DFT results

With PBEsol, we obtain for CaCd2P2 (P-3m1, #164) (-1% equibiaxial strain in (0001)) a theoretical minimum vertical band gap of 0.895 eV. In experiments on unstrained CaCd2P2 (P-3m1), the band gap is 1.58 eV (powder, photoluminescence). With rSCAN, we obtain for ordered ZnSe0.5S0.25Te0.25 (Pm, #6) (+1.5% (010) biaxial strain, out-of-plane dimension fixed) a theoretical minimum vertical band gap of 1.148 eV. With AM05, we obtain for InGa2Al2As5 (R3m) a theoretical minimum vertical band gap of 0.258 eV. Calculations on a sheet of ordered Zr0.5Ti0.5SnS4 (+2% in-plane biaxial strain) with PBE yield a theoretical minimum vertical band gap of 0.293 eV. Calculations on Ga2Al4As3Sb3 (Cm, #8) with PBE0@PBE yield a theoretical minimum vertical band gap of 1.655 eV. With HSE06, we obtain for HfNF (F-43m, #216) (-1.2% uniaxial strain parallel to [111]) a theoretical minimum vertical band gap of 5.569 eV. Calculations on cubic barium titanate (+3% (001) biaxial strain, out-of-plane dimension fixed) with PBE yield a theoretical minimum vertical band gap of 1.794 eV. In experiments on unstrained BaTiO3 (Pm-3m), the band gap is 3.41 eV (thermal gap from high-temperature equilibrium conductivity (above 600 C), conductivity minimum vs PO2). With LDA, we obtain for Sr2PbTiO6 (P4mm) (remark: doubtful: it relaxed to a cell whose proportions differ from the given one's by over 8%) a theoretical minimum vertical band gap of 1.582 eV.